We ran r2SCAN+SOC on V₆B₃C (Amm2) and found that its E_f is -0.8 eV/atom. We ran HSE06 on In₃Al₄P₄Bi₃ (R3m) and found that its E_f is -0.2 eV/atom. We ran r²SCAN on Mg₂Ge (P-62m) and found that its E_f is -0.3 eV/atom. When Mg2Ge (Fm-3m) is measured, the formation enthalpy is -120 kJ/mol (most negative of the published measurements). When AgZn2InSe4 (I-42m) is calculated with SevenNet-0 (machine-learned potential), the E_f is -0.6 eV/atom. We ran MS2 on Ru2IrSi3 (P4/mmm) (remark: doubtful: it includes the strain energy of another functional's geometry) and found that its E_f is -0.5 eV/atom. When ordered CdGe₀.₅Si₀.₅Bi₂ (I-4) is calculated with WC, the E_f is 0.3 eV/atom. We ran r2SCAN+rVV10 on Ba₆GeO₈ (Fm-3m) (remark: doubtful: it includes the strain energy of another functional's geometry) and found that its E_f is -2.6 eV/atom. We ran mBEEF on SrTa₂O₆ (P4/mmm) and found that its E_f is -3.2 eV/atom.